Simulation summary

[r²SCAN] tetragonal MgGeSi₂N₄ in I4̄, at 8 GPa: mean atomic volume = 10.9 A^3/atom
[GGA-PBEsol] AuIn2 in Fm-3m, +0.5% biaxial strain in the (001) plane: mean atomic volume = 23.2 A^3/atom [expt.: unstrained AuIn2 (Fm-3m): volume = 22.91 Å³/atom (diffraction)]
[PET-MAD-S 1.6 (machine-learned potential)] tetragonal RuIrNiSi₆ in I4mm, at 4.5 GPa: mean atomic volume = 14.0 A^3/atom
[PET-OMAD-S (machine-learned potential)] KBiSn2O6 in Amm2, at 8 GPa: mean atomic volume = 12.9 A^3/atom
[PBE+D3] orthorhombic In₂GaSb₃ in C222: mean atomic volume = 33.8 A^3/atom
[EAM (force field)] orthorhombic FePtNi₂ in Pmmm: mean atomic volume = 11.5 A^3/atom
[GGA-PBE] In4Ga3AlN8 in Pm: mean atomic volume = 13.6 A^3/atom
[MACE-MPA-0 (machine-learned potential)] cubic HfAg₃C in Pm3̄m: mean atomic volume = 16.8 A^3/atom